Ti6ZnBi in Pm-3, neutral Zn-on-Bi antisite, 32-atom cell / r2SCAN+SOC / density of states within about 0.4 eV of the Fermi level: 1.295 states/eV per atom
Zr3S5Te in P31m, no. 157, 2D form, 2-layer / r2SCAN+D3(BJ) / ionization energy: 6.2 eV
gamma-GaSe in R3m, no. 160, iron incorporated on the selenium sublattice (site 2 of 2), 1 out of 14 / HSE06+D3(BJ) (remark: doubtful) / calculated widest gap near the Fermi level: 0.419 eV; vs measured: undoped GaSe (R3m): band gap = 2.1 eV (Photoluminescence)
AgNa4Cl5(11-20) surface in R-3m, no. 166, thickness t = 5.9 Å / DFT-PBEsol / surface energy: 0.3 J/m²
Cd3HgZnS5 in P1, Cu substituting for Cd (site 1 of 3), 1 in 9 / DFT-PBEsol / substitution energy: 1.3 eV
ZrHfCS in R3m, no. 160, neutral hafnium vacancy defect, calculated in a cell of 28 atoms / DFT-HSE06 / density of states within about 0.4 eV of the Fermi level: 0.275 states/eV per atom
AlGa5N3Sb3(010) surface in Cm, no. 8, thickness t = 5.6 Å / DFT-PBEsol / surface energy: 0.6 J/m²
Mo2Zn in P-3m1, (10-10) surface, 11.5 Å film / DFT-r2SCAN / work function: 3.9 eV
Fe2Co3Ni3 in P-1 / DFT-r2SCAN / magnetic moment: 1.6 μB per atom
AgAlSe2 in P-4m2, Sn substituting for Al, 1 in 8 / DFT (LDA) (remark: doubtful: the moment doesn't fit the electron count, so bands are partly filled on this k-mesh) / net spin moment of the cell: 0.843 μB / largest spin moment on one atom: 0.118 μB
NiFe3 in Pm-3n, no. 223 / SOGGA / density of states within about 0.4 eV of the Fermi level: 1.065 states/eV per atom / spin polarisation near the Fermi level: -38.36 % / largest spin moment on one atom: 2.483 μB
Hf2PdH2 in I4/mmm, (101) surface, 6.1 Å film / r2SCAN+SOC (remark: doubtful: it includes the strain energy of another functional's geometry) / surface energy: 2.0 J/m²
Bi2Sb2SeTe5 in P2/m, no. 10 / HSE06+D3 / volume: 32 Å³ per atom
CaYIr2Ga in C2, neutral Ga vacancy, 35-atom cell / DFT-HSE06 / density of states within about 0.4 eV of the Fermi level: 0.324 states/eV per atom
PdPtS4 in P21/c, no. 14, neutral sulfur vacancy defect (next to 2 Pd and 1 S), 24 atoms per supercell, pure elements as reference / DFT (LDA) (remark: doubtful: it includes the strain energy of another functional's geometry) / formation energy: 2.8 eV
TaHf2TiSe8 in C2/m, no. 12 / MS-B86bl (remark: doubtful: it includes the strain energy of another functional's geometry) / formation energy: -1.1 eV per atom
Cs2Li2TiSe4 in C222 / DFT (LDA) (remark: doubtful: it includes the strain energy of another functional's geometry) / formation energy: -1.3 eV per atom
CoTiGe in Pnma, no. 62 / DFT (LDA) / density of states within about 0.4 eV of the Fermi level: 0.767 states/eV per atom
ZnHf2C in P63/mmc, no. 194, silicon incorporated on the carbon sublattice, 1 out of 8 / optPBE-vdW (remark: doubtful: it includes the strain energy of another functional's geometry) / substitution energy: 3.2 eV
Zn2Co2Cr in I4/mmm, no. 139, neutral zinc vacancy defect, calculated in a cell of 25 atoms / DFT (LDA) / density of states within about 0.4 eV of the Fermi level: 0.846 states/eV per atom
Co5Ir4(110) surface in I4/mmm, no. 139, thickness t = 11.0 Å / DFT-HSE06 / calculated band gap: 0.0 eV
Co2AgS4 in I41/amd / PBEsol+DMFT / largest lasting moment of a d shell in the paramagnet: 0.057 μB / largest instantaneous moment of a d shell: 1.308 μB
Pb2Na2S3 in P-1, no. 2, indium incorporated on the lead sublattice, 1 out of 10 / DFT-r2SCAN / calculated widest gap near the Fermi level: 1.249 eV / calculated gap between filled and empty levels: 0.000 eV
Ti2Sc2Ge2N(100) surface in I4/mmm, no. 139, thickness t = 10.0 Å / DFT-r2SCAN / mean distance to the nearest neighbour: 2.303 Å / distance between the film's outermost nuclei: 8.342 Å / shortest distance between two atoms: 1.968 Å